Computed values

tetragonal Al3 Ga2 Sc1 [P4/mmm, tetragonal] by r²SCAN => heat of formation -0.31 eV per atom
Li2WO4 [Fd-3m], (111) surface by r²SCAN => surface formation energy 0.64 J m-2
orthorhombic Ag2 Al1 Hf2 Sc1 Se8 [P222₁, orthorhombic], (110)-oriented surface, slab: large by the study of adsorption in HSE06 (starting from r2SCAN's structures) => adsorption energy E_ads of CO calculated with the HSE06 hybrid functional -0.61 eV
Mg2Ni2Ta2O9 [P-3c1] by HSE06 => heat of formation -2.55 eV per atom
NiPd3 [P-3m1], (0001) surface, slab: large by RPBE => H adsorption energy (RPBE) -0.29 eV, S adsorption energy (RPBE) -1.00 eV, DFT-RPBE ΔΔE_ads(H − S) 0.70 eV
cubic Pr3 Pt3 Sb4 [I4̄3d, cubic] by r²SCAN => heat of formation -1.15 eV per atom
cubic As4 In1 Y3 [Pm3̄m, cubic] by r²SCAN => density 5.74 g/cc, decomposition energy ΔEd (compound minus competing phases) 126 meV/atom, atomisation energy per atom 4.61 eV per atom, electronic density of states at the Fermi level N(EF) 0.20 per eV per atom
KW19N30 [Amm2] by r²SCAN => total magnetic moment per atom 0.00 μB per atom
Y3Cu5 [Cmcm] by r²SCAN => density 6.47 g/cc, decomposition energy ΔEd (compound minus competing phases) 6 meV/atom, atomisation energy per atom 4.22 eV per atom, electronic density of states at the Fermi level N(EF) 0.62 per eV per atom
orthorhombic Al4 C4 Si1 [Pnma, orthorhombic] by r²SCAN => density 3.05 g/cc, decomposition energy ΔEd (compound minus competing phases) 33 meV/atom, atomisation energy per atom 5.71 eV per atom; vs expt.: Al4 C4 Si1 (hexagonal, P63mc): density = 3.03 g/cm³
CsScO2 [R-3m] by r²SCAN => average volume per atom 16.1 Å3/atom
monoclinic Be1 Se2 Zn1 [Pm, monoclinic] by r²SCAN => average volume per atom 19.9 Å3/atom
Ni4GaSi7 [P-43m] by r²SCAN => density 5.27 g/cc, decomposition energy ΔEd (compound minus competing phases) -11 meV/atom, electronic density of states at the Fermi level N(EF) 0.21 per eV per atom
monoclinic thallous tungstate [C2/m, monoclinic] by r2SCAN+rVV10 => average volume per atom 18.9 Å3/atom
Fe3Pt [P4/mmm] by r²SCAN => bulk elastic modulus 198 GPa
tetragonal strontium titanium oxide by r²SCAN => optical dielectric constant calculated with r2SCAN 5.65; vs expt.: SrTiO3 (perovskite, Pm-3m): electronic permittivity = 5.2
tetragonal vanadia [P4₁22, tetragonal] by r2SCAN+U => average volume per atom 17.5 Å3/atom; vs expt.: V2O5 (Pmmn): volume = 12.65 Å³/atom (diffraction)
orthorhombic B4 Ta3 [Immm, orthorhombic], (001)-oriented surface by r²SCAN => work function 4.14 eV
L12 trinickel silicide by r²SCAN => heat of formation -0.43 eV per atom; vs expt.: formation enthalpy = -149 kJ/mol (298 K)
trigonal Hf3 Hg2 N5 Sc3 Sn1 [P3m1, trigonal], non-spin-polarized by r²SCAN => calculated band gap Eg 0.00 eV
monoclinic Ni2 O5 Zn1 [C2/m, monoclinic] by r²SCAN => heat of formation -0.98 eV per atom
triclinic Al1 As1 Be1 S4 Zn3 [P1, triclinic] by r²SCAN => average volume per atom 19.1 Å3/atom
tetragonal Cu2 Ru3 Ta1 Ti3 [I4mm, tetragonal] by r²SCAN => heat of formation -0.49 eV per atom
rhombohedral In10 Mg1 S6 Se10 [R3m, rhombohedral] by r²SCAN => density 5.20 g/cc, decomposition energy ΔEd (compound minus competing phases) 22 meV/atom, atomisation energy per atom 3.31 eV per atom
orthorhombic Ba4 Ga1 N3 O1 [Pbca, orthorhombic] by r²SCAN => heat of formation -1.11 eV per atom
rhombohedral C3 Ta2 [R3̄m, rhombohedral] by r²SCAN => bulk elastic modulus 282 GPa
tetragonal In9 Mg1 [P4/mmm, tetragonal] by r2SCAN+rVV10 => calculated band gap Eg 0.00 eV
Nb3WOs [R-3m] by r²SCAN => average volume per atom 16.6 Å3/atom
Cs3Li2CuSeS2 [Pmma], (001) surface by r2SCAN+rVV10 => semilocal EA 0.42 eV, ionisation potential from a semi-local functional 2.51 eV
cubic Laves phase CaPt₂ by r²SCAN => heat of formation -1.02 eV per atom
monoclinic Al4 Ga3 Li7 Mg1 O15 [C2/m, monoclinic] by r²SCAN => bulk elastic modulus 152 GPa
Ti2VSnC2Sb [P3m1] by r²SCAN => density 6.08 g/cc, atomisation energy per atom 5.56 eV per atom, electronic density of states at the Fermi level N(EF) 0.463 per eV per atom